Computed values

crystal & space group & method & theoretical band gap [eV] & experiment \\
\hline
ReSeS (rhenium selenide sulfide) & P2/m & DFT-PBEsol & 0.00 & ReSeS (alloy, P-1): optical gap = 1.39 eV (exciton peak in optical absorption) \\